## CaMg2InO [P4/mmm]
MACE-MPA-0 (machine-learned potential) results
volume per atom: 19.2 Å³ per atom

## MgPb2SnSe2S2 [P21/m, #11], 2/2 superlattice
MACE-MPA-0 (machine-learned potential) results
volume per atom: 25.9 Å³ per atom

## MnCo2Sn [P4/mmm]
PBEsol results
formation enthalpy: -0.03 eV atom⁻¹
measured: MnCo2Sn (Fm-3m): formation enthalpy = -62.41 kJ/mol (powder, 298 K, high-temperature direct synthesis calorimetry)

## CaPbP2 [I-42d]
HSE06 results
density ρ: 4.328 g/cm3
average distance from each atom to its closest neighbor: 2.655 Å
lattice parameter along the a axis: 6.739 Å
lattice parameter c: 10.45 Å
mean separation ⟨d⟩ between calcium and its 4 closest neighbors: 2.859 Å

## ZnCdC2N4 [R-3m, #166], 1/1 superlattice
BEEF-vdW results
median energy of optical transitions: 6.592 eV

## quaternary Heusler MnFeCoGa [F-43m, #216], 1/1 superlattice
optB88-vdW results
computed E_g: 0.00 eV

## HfNbPt2Si2 [Pmn21, #31]
LDA results
density of electronic states g(E) within roughly 0.4 eV on either side of the Fermi level: 0.468 states/eV per atom

## Li2YAg [F-43m, #216]
r2SCAN results
density of electronic states g(E) within roughly 0.4 eV on either side of the Fermi level: 0.895 states/eV per atom

## BaEuZn4Si3Ge [Amm2, #38], 1/1 superlattice
PBEsol results
density ρ: 6.192 g/cm3
average distance from each atom to its closest neighbor: 2.626 Å
lattice parameter along the a axis: 6.133 Å
b: 6.126 Å
lattice parameter c: 10.10 Å
mean separation ⟨d⟩ between europium and its 16 closest neighbors: 3.300 Å

## BaAlSnH [P3m1]
PET-MAD-S 1.6 (machine-learned potential) results
formation enthalpy: -0.61 eV atom⁻¹

## Ca2SiGeO6 [R-3m, #166], 2/2 superlattice
PBEsol results
formation enthalpy: -2.65 eV atom⁻¹

## LiRuNiGa [F-43m, #216]
r2SCAN results
density of electronic states g(E) within roughly 0.4 eV on either side of the Fermi level: 0.803 states/eV per atom

## Cu4SnGeS2Te4 [Pmm2], 1 + 1 superlattice
PBEsol results
computed E_g: 0.00 eV

## Ni2SnTe2, sheet, two layers, turned 180°, Te over Ni
LDA results
density of electronic states g(E) within roughly 0.2 eV on either side of the Fermi level: 0.565 states/eV per atom
bilayer E_bind per unit area: 0.445 J/m^2

## VPd2Pt2 [P4/m, #83], 1/1 superlattice
r2SCAN results
density ρ: 14.85 g/cm3
average distance from each atom to its closest neighbor: 2.710 Å
lattice parameter along the a axis: 6.170 Å
lattice parameter c: 3.842 Å
mean separation ⟨d⟩ between platinum and its 12 closest neighbors: 2.750 Å
mean separation ⟨d⟩ between palladium and its 12 closest neighbors: 2.747 Å

## In2Al2PNSb2 [Pmm2, #25], 1/1 superlattice
PET-OMat-S (machine-learned potential) results
formation enthalpy: -0.06 eV atom⁻¹